crystal & space group & case & functional & remark & result & measured \\
\hline
LuNiIn$_2$ & Cmcm, no. 63 & (001) in-plane biaxial strain of +2.4% & PET-MAD-S 1.6 (machine-learned potential) & - & average volume per atom 20 A^3/atom & - \\
C18H10I2N2 & P21/c & - & rVV10 & - & average volume per atom 11 A^3/atom & - \\
Sc$_3$Ag$_3$VTe$_8$ & R$\bar{3}$m, no. 166 & at 6 GPa & r²SCAN & - & calculated band gap E$_g$ 0.0 eV & - \\
lithium cobalt oxide & P6$_3$/mmc, no. 194 & - & PET-OMat-S (machine-learned potential) & - & average volume per atom 8 A^3/atom & LiCoO2 (R-3m): volume = 8.04 Å³/atom (298 K, diffraction) \\
Cs$_2$AgCl & Cmcm, no. 63 & - & GGA-PBEsol & - & frequency of the lowest Γ-point optical mode (negative values denote imaginary frequencies) 16.85 cm⁻¹ & - \\
Y2NiO4 & I4/mmm & on the lattice of La2NiO4 & HSE & - & net magnetization 0.0 μB/atom & - \\
ZrSe & P6$_3$/mmc, no. 194 & - & r2SCAN+SOC & - & DOS within ~0.2 eV of E$_F$ 0.334 states/eV per atom & - \\
Cd$_3$Hg$_2$ZnS$_6$ & P3m1, no. 156 & - & DFT-LDA & - & average volume per atom 23 A^3/atom & - \\
La$_3$TaS$_7$ & Cmcm, no. 63 & - & M06-2X & - & calculated band gap E$_g$ 4.4 eV & - \\
Cd$_2$STe & R3m, no. 160 & R3m chemical order, 25% hetero-pairs & Stillinger-Weber (force field) & - & average volume per atom 29 A^3/atom & - \\
K2PtCl6-type Rb$_2$MoBr$_6$ & - & - & GGA-PBEsol & - & average volume per atom 31 A^3/atom & - \\
CoAu2Sn2 & P3m1 & - & DFT-LDA & - & DOS within ~0.2 eV of E$_F$ 0.466 states/eV per atom & - \\
Hf$_3$V$_4$N$_7$ & C2/m, no. 12 & - & vdW-DF2 & doubtful: it includes the strain energy of another functional's geometry & formation energy -1.3 eV per atom & - \\
LiAg$_2$PCl$_6$ & R3, no. 146 & - & TM & doubtful: it includes the strain energy of another functional's geometry & formation energy -0.8 eV per atom & - \\
KHBr$_2$ & I4/mcm, no. 140 & - & BEEF-vdW & - & average volume per atom 30 A^3/atom & - \\
Pb$_2$Sn$_2$HgS$_5$ & Cm, no. 8 & - & HSE & - & calculated minimum direct energy gap 1.032 eV & - \\
Ba$_2$SO & Cc, no. 9 & - & HSE & doubtful: two programs disagree under PBEsol & total energy with respect to the Pnnm-ordered phase -25.65 meV/atom & - \\
Pd$_{12}$AuSn$_3$ & P4/mmm, no. 123 & uniaxial strain ε = +2% along [001] & r²SCAN & - & average transverse strain -0.811 % & - \\
Cr$_3$AgSe$_8$ & C2/m, no. 12 & magnetic moments reversed on every other (010) plane & HSE & - & net magnetization 0.0 μB/atom & - \\
Ga$_4$AlBP$_6$ & P3m1, no. 156 & - & evGW@r2SCAN & - & calculated minimum direct energy gap 1.732 eV & - \\
C12H8AgN5O3 & C2 & - & r2SCAN+D3(BJ) & - & harmonic mean of the directional hole effective masses 4.003 m0 & - \\
CdCoF$_5$ & Immm, no. 71 & non-spin-polarized & GGA-PBEsol & - & DOS within ~0.4 eV of E$_F$ 0.873 states/eV per atom & - \\
K$_4$Na$_2$SbBi & P$\bar{6}$m2, no. 187 & - & PET-MAD-S 1.6 (machine-learned potential) & - & Hill shear modulus 9.93 GPa; isotropic Young's modulus in the Voigt–Reuss–Hill (VRH) scheme 23.83 GPa; elastic stiffness coefficient c$_{11}$ 29.86 GPa; elastic stiffness coefficient c$_{12}$ 7.13 GPa; elastic stiffness coefficient c$_{13}$ 5.76 GPa; elastic stiffness coefficient c$_{33}$ 23.20 GPa & - \\
zinc gallate spinel & - & uniaxial strain ε = +1.6% along [001] & vdW-DF3-opt1 & - & average volume per atom 10 A^3/atom & - \\
Hg$_3$GeO$_4$ & P1, no. 1 & - & HSE06+BSE & - & index of refraction at 589 nm (excitons included) 2.731 & - \\
FePtCo$_{14}$ & Amm2, no. 38 & - & HSE & - & calculated band gap E$_g$ 0.0 eV & - \\
MoInO$_4$ & P$\bar{3}$m1, no. 164 & - & mBEEF & doubtful: it includes the strain energy of another functional's geometry & formation energy -2.0 eV per atom & - \\
Sn$_2$Mg$_2$SSe$_3$ & P3m1, no. 156 & constrained to the Pb$_2$Mg$_2$SSe$_3$ lattice & HSE & - & average nearest-neighbor distance ⟨d$_{NN}$⟩ 2.634 Å; average first-shell bond length around the Sn site 2.885 Å & - \\
CuScTe2 & P-4m2 & - & r2SCAN+D3(BJ) & - & B$_0$ 21 GPa & - \\
Ba3HfZr2As6 & C2/m & - & r²SCAN & - & B$_0$ 68 GPa & - \\
Co$_4$Pt$_5$Cu & P4/mmm, no. 123 & - & GGA-PBEsol & without LO-TO splitting & highest Γ-point phonon frequency 268 cm⁻¹ & - \\
Al$_7$N$_3$Sb$_2$As$_2$ & P1, no. 1 & - & SevenNet-l3i5 (machine-learned potential) & - & formation energy -0.5 eV per atom & - \\